First-principles data

With DFT-HSE06, we obtain for a neutral native Nb interstitial in NiNbGe2 (space group #129) (32-atom cell) (remark: doubtful) a net spin moment of the cell of 3.36 μB.
With rev-vdW-DF2, we obtain for the (100) surface of BeCd2SeTe2 (space group I-4m2) (10.6 Å film) an electron affinity of 4.11 eV.
Calculations on Ni2Co4PdPt (space group Pm) with DFT-HSE06 yield a calculated band gap of 0.00 eV.
With SOGGA, we obtain for the (001) surface plane of BaIrAs2 (space group #63) (9.0 Å film) a work function of 3.29 eV.
With DFT-r2SCAN, we obtain for a neutral F monovacancy (10-fold site) in β1-K2ThF6 (27-atom cell) a mean outward shift of the defect site's first shell of neighbours of -0.029 Å and a largest shift of a host atom of 0.071 Å.
With DFT (LDA), we obtain for ordered YHf0.5Zr0.5Zn6 (space group #187) a density of states within about 0.4 eV of the Fermi level of 0.439 states/eV per atom.
With DFT-HSE06, we obtain for the (001) surface of Bi2SSe2 (space group Pnma) (11.2 Å film) an electron affinity of 4.10 eV.
With SOGGA, we obtain for substitutional Ag on the Zn site (site 2 of 2) in CaAu6Zn6 (space group #12) (1 in 12) (remark: doubtful: it includes the strain energy of another functional's geometry) a substitution energy of 0.50 eV.
With BEEF-vdW, we obtain for a (110) thin film of Co2PtNi2 (about 7 Å thick (on the ordered crystal's own axes), with Pd for the outermost Pt) a magnetic moment of 1.02 μB/atom.
With GFN1-xTB (tight binding), we obtain for Si7C3 (space group #8) a density of states within about 0.4 eV of the Fermi level of 0.098 states/eV per atom.
Calculations on neutral antisite Mg on the Rh sublattice (site 2 of 4) in Mg3LaRh8 (space group #8) (36-atom cell) with DFT-r2SCAN (remark: doubtful: the result may have an error that comes from the set-up or the analysis) yield a mean outward shift of the defect site's first shell of neighbours of 0.026 Å.
Calculations on the (001) surface of BiInS3 (space group Pnma) (6.5 Å film) with HISS yield a calculated smallest direct gap of 3.202 eV. Measurements on BiInS3 (Pnma) find a band gap of 1.3 eV (film, 500 nm, optical absorption).
With DFT-PBEsol, we obtain for the (11-20) surface plane of ordered Sn0.2Ge0.8S0.8Te0.2 (space group #160) (5.8 Å film) an electron affinity of 4.18 eV.
With DFT-PBEsol, we obtain for the (110) surface of MgRhCuSn (space group F-43m) (6.7 Å film) a surface energy of 1.10 J/m2.
Calculations on the (100) surface plane of TaIr8 (space group #139) (8.2 Å film) with SevenNet-l3i5 (machine-learned potential) yield a surface energy of 2.75 J/m2.
Calculations on the (001) surface plane of Pb4CdS5 (space group #71) (10.3 Å film) with DFT-HSE06 yield an ionization potential of 4.54 eV.